PBE gives ZrSi5C6 in #156 a mean atomic volume of 11.4 Å3/atom. PET-OMat-S (machine-learned potential) gives SnSi3O8 in #12 a mean atomic volume of 9.1 Å3/atom. PET-MAD-S 1.6 (machine-learned potential) gives diantimony pentoxide in #14 ((100) in-plane biaxial strain of +1.6%) a mean atomic volume of 11.7 Å3/atom. Experiment gives unstrained Sb2O5 (C2/c) a volume of 11.37 Å³/atom (diffraction). PBE gives ZnCu2 in #139 ((001) in-plane biaxial strain of +2%) a mean atomic volume of 12.7 Å3/atom. EAM (force field) gives CoNiCu in #107 ((100) in-plane biaxial strain of +2%) a mean atomic volume of 11.6 Å3/atom. r2SCAN gives CaHf2O5 in #63 a mean atomic volume of 14.4 Å3/atom. GFN1-xTB (tight binding) gives Mo3ReS8 in P-6m2 (at 1.5 GPa) (remark: doubtful: it relaxed to a cell whose proportions differ from the given one's by over 8%) a mean atomic volume of 17.3 Å3/atom. PBE gives KH3F4 in #167 (uniaxial strain ε = +1.5% along [1-100]) a mean atomic volume of 12.9 Å3/atom. When unstrained KH3F4 (R-3c) is measured, the volume is 11.86 Å³/atom (diffraction).